DFT results

AcCoH6 in R-3m, start: HSE06 by G0W0 from HSE06 => lowest direct HSE06+G0W0 bandgap 3.63 eV, difference between the lowest direct and fundamental band gaps (E_dir − Eg) from G₀W₀ on top of HSE06 0.05 eV
KVO3 in Pbcm by G0W0 from HSE06 => lowest direct HSE06+G0W0 bandgap 5.89 eV, difference between the lowest direct and fundamental band gaps (E_dir − Eg) from G₀W₀ on top of HSE06 0.00 eV [measured: band gap = 3.1 eV (powder, 295 K, diffuse reflectance)]
Ba5HTe2F7 in P1 by G0W0 from HSE06 => lowest direct HSE06+G0W0 bandgap 3.66 eV, difference between the lowest direct and fundamental band gaps (E_dir − Eg) from G₀W₀ on top of HSE06 0.38 eV
Ag2PdBr6 in C2/m, start: HSE06 by G0W0 from HSE06 => lowest direct HSE06+G0W0 bandgap 1.01 eV, difference between the lowest direct and fundamental band gaps (E_dir − Eg) from G₀W₀ on top of HSE06 0.20 eV
K2TlVS4 in I-42m, start: HSE06 by G0W0 from HSE06 => lowest direct HSE06+G0W0 bandgap 3.22 eV, difference between the lowest direct and fundamental band gaps (E_dir − Eg) from G₀W₀ on top of HSE06 0.08 eV
Cs3V2O5F4 in P1, start: HSE06 by G0W0 from HSE06 => lowest direct HSE06+G0W0 bandgap 6.02 eV, difference between the lowest direct and fundamental band gaps (E_dir − Eg) from G₀W₀ on top of HSE06 0.00 eV
KCrO2F3 in Pmm2 by G0W0 from HSE06 => lowest direct HSE06+G0W0 bandgap 4.89 eV, difference between the lowest direct and fundamental band gaps (E_dir − Eg) from G₀W₀ on top of HSE06 0.07 eV
LiLaMgSb2 in P3m1, start: HSE06 by G0W0 from HSE06 => lowest direct HSE06+G0W0 bandgap 1.84 eV, difference between the lowest direct and fundamental band gaps (E_dir − Eg) from G₀W₀ on top of HSE06 0.72 eV
CaO2 in Pnma, start: HSE06 by G0W0 from HSE06 => lowest direct HSE06+G0W0 bandgap 6.77 eV, difference between the lowest direct and fundamental band gaps (E_dir − Eg) from G₀W₀ on top of HSE06 0.35 eV
ZnGe5As2 in P-4m2, start: HSE06 by G0W0 from HSE06 => lowest direct HSE06+G0W0 bandgap 0.31 eV, difference between the lowest direct and fundamental band gaps (E_dir − Eg) from G₀W₀ on top of HSE06 0.00 eV
CoAlH6 in R-3, start: HSE06 by G0W0 from HSE06 => lowest direct HSE06+G0W0 bandgap 3.29 eV, difference between the lowest direct and fundamental band gaps (E_dir − Eg) from G₀W₀ on top of HSE06 0.02 eV
tetragonal BaC2 in I4/mmm by G0W0 from HSE06 => lowest direct HSE06+G0W0 bandgap 4.99 eV, difference between the lowest direct and fundamental band gaps (E_dir − Eg) from G₀W₀ on top of HSE06 0.73 eV
LiScCuGa in F-43m, start: HSE06 by G0W0 from HSE06 => lowest direct HSE06+G0W0 bandgap 0.87 eV, difference between the lowest direct and fundamental band gaps (E_dir − Eg) from G₀W₀ on top of HSE06 0.70 eV
Rb7Br9 in P2/m, start: HSE06 by G0W0 from HSE06 => lowest direct HSE06+G0W0 bandgap 5.29 eV, difference between the lowest direct and fundamental band gaps (E_dir − Eg) from G₀W₀ on top of HSE06 0.01 eV
KLuZnSe3 in Cmcm by G0W0 from HSE06 => lowest direct HSE06+G0W0 bandgap 3.97 eV, difference between the lowest direct and fundamental band gaps (E_dir − Eg) from G₀W₀ on top of HSE06 0.00 eV
LiSrAs in P63/mmc, start: HSE06 by G0W0 from HSE06 => lowest direct HSE06+G0W0 bandgap 2.43 eV, difference between the lowest direct and fundamental band gaps (E_dir − Eg) from G₀W₀ on top of HSE06 0.00 eV
TlIO4 in I41/a by G0W0 from HSE06 => lowest direct HSE06+G0W0 bandgap 4.82 eV, difference between the lowest direct and fundamental band gaps (E_dir − Eg) from G₀W₀ on top of HSE06 0.11 eV
chalcopyrite CdSiAs2 in I-42d, start: HSE06 by G0W0 from HSE06 => lowest direct HSE06+G0W0 bandgap 1.77 eV, difference between the lowest direct and fundamental band gaps (E_dir − Eg) from G₀W₀ on top of HSE06 0.00 eV [measured: band gap = 1.51 eV (chalcopyrite)]
NO2 in R3m, start: HSE06 by G0W0 from HSE06 => lowest direct HSE06+G0W0 bandgap 4.33 eV, difference between the lowest direct and fundamental band gaps (E_dir − Eg) from G₀W₀ on top of HSE06 0.37 eV
Cs3Ag3Sb2 in R-3m, start: HSE06 by G0W0 from HSE06 => lowest direct HSE06+G0W0 bandgap 2.42 eV, difference between the lowest direct and fundamental band gaps (E_dir − Eg) from G₀W₀ on top of HSE06 0.23 eV
Sr2BN2(N3) in R-3m, start: HSE06 by G0W0 from HSE06 => lowest direct HSE06+G0W0 bandgap 4.95 eV, difference between the lowest direct and fundamental band gaps (E_dir − Eg) from G₀W₀ on top of HSE06 0.36 eV
K2PtC2 in P-3m1 by G0W0 from HSE06 => lowest direct HSE06+G0W0 bandgap 2.59 eV, difference between the lowest direct and fundamental band gaps (E_dir − Eg) from G₀W₀ on top of HSE06 0.08 eV
Cs2PbCl2F4 in I4/mmm by G0W0 from HSE06 => lowest direct HSE06+G0W0 bandgap 5.99 eV, difference between the lowest direct and fundamental band gaps (E_dir − Eg) from G₀W₀ on top of HSE06 0.13 eV
Ba7O2(O2)5 in Cmcm by G0W0 from HSE06 => lowest direct HSE06+G0W0 bandgap 4.37 eV, difference between the lowest direct and fundamental band gaps (E_dir − Eg) from G₀W₀ on top of HSE06 0.00 eV
Cs3ZnP2H in Cm, start: HSE06 by G0W0 from HSE06 => lowest direct HSE06+G0W0 bandgap 2.98 eV, difference between the lowest direct and fundamental band gaps (E_dir − Eg) from G₀W₀ on top of HSE06 0.30 eV
MgSe2 in Pnnm by G0W0 from HSE06 => lowest direct HSE06+G0W0 bandgap 2.92 eV, difference between the lowest direct and fundamental band gaps (E_dir − Eg) from G₀W₀ on top of HSE06 0.14 eV
ZnMoN2 in R3m, start: HSE06 by G0W0 from HSE06 => lowest direct HSE06+G0W0 bandgap 1.23 eV, difference between the lowest direct and fundamental band gaps (E_dir − Eg) from G₀W₀ on top of HSE06 1.01 eV
Li4SrAs2 in R-3m, start: HSE06 by G0W0 from HSE06 => lowest direct HSE06+G0W0 bandgap 2.72 eV, difference between the lowest direct and fundamental band gaps (E_dir − Eg) from G₀W₀ on top of HSE06 0.64 eV
Ba4O(IO6)(OH) in Amm2 by G0W0 from HSE06 => lowest direct HSE06+G0W0 bandgap 3.68 eV, difference between the lowest direct and fundamental band gaps (E_dir − Eg) from G₀W₀ on top of HSE06 0.16 eV